{"formula": "CuInLaTlCl6", "sg": "R3, #146", "xc": "DD-RSH-CAM", "calculated bandgap [eV]": 3.80}
{"formula": "hcp elemental barium", "sg": "P63/mmc, #194", "case": "(10-10) facet, 3.8 Å film", "xc": "hybrid DFT (HSE06)", "calculated bandgap [eV]": 0.00, "observed": "bulk Ba (Im-3m): band gap = 0 eV (a metal, no gap)"}
{"formula": "ordered SrYCuSe0.5S0.5Te2", "sg": "Amm2, #38", "xc": "DFT (PBEsol)", "calculated bandgap [eV]": 0.41}
{"formula": "antiperovskite TlTi3C", "xc": "DFT (PBEsol)", "calculated bandgap [eV]": 0.00}
{"formula": "Sc2NO", "sg": "C2/c, #15", "case": "(010) facet, 12.5 Å film", "xc": "r²SCAN+rVV10", "calculated bandgap [eV]": 0.00}
{"formula": "PtSn4S9Se", "sg": "Cm, #8", "xc": "HSE06+D3(BJ)", "calculated bandgap [eV]": 2.11}
{"formula": "C3A", "sg": "I4/mmm, #139", "case": "(101) facet, 7.2 Å film", "xc": "HISS", "calculated bandgap [eV]": 5.06}
{"formula": "copper cadmium indium selenide (CuCd2InSe4)", "sg": "Cm, #8", "case": "(010) facet, 6.3 Å film", "xc": "hybrid DFT (HSE06)", "calculated bandgap [eV]": 1.45, "observed": "bulk CuCd2InSe4 (alloy, F-43m): band gap = 1.05 eV"}
{"formula": "Ca5Ba4Se3Te6", "sg": "C2, #5", "xc": "GW (G₀W₀@r²SCAN)", "calculated bandgap [eV]": 2.95}
{"formula": "CuSbSe", "sg": "Pnma", "case": "(010) surface, 10.2 Å film", "xc": "DFT (PBEsol)", "calculated bandgap [eV]": 0.00}
{"formula": "magnesium copper silver iodide (MgCuAgI4)", "sg": "I-4, #82", "xc": "PBEsol+D3(BJ)", "calculated bandgap [eV]": 2.17}
{"formula": "BaSI", "sg": "C2/m, #12", "case": "(010) facet, 9.5 Å film", "xc": "HSEsol+SOC", "calculated bandgap [eV]": 2.53}
{"formula": "tantalum niobium oxide (TaNbO5)", "sg": "Cm, #8", "xc": "LDA+U", "calculated bandgap [eV]": 2.88}
{"formula": "Ti2Ni2Ga intermetallic", "sg": "P4/mbm, #127", "case": "(100) facet, 10.0 Å film", "xc": "DFT (PBEsol)", "calculated bandgap [eV]": 0.00}
{"formula": "Ga2SbAs", "sg": "Cm", "xc": "hybrid DFT (HSE06)", "calculated bandgap [eV]": 0.47, "observed": "GaAs0.5Sb0.5 (alloy, F-43m): band gap = 0.81 eV"}
{"formula": "FePtNi intermetallic", "sg": "C2, #5", "case": "(001) facet, 10.6 Å film", "xc": "vdW-DF-cx", "calculated bandgap [eV]": 0.00}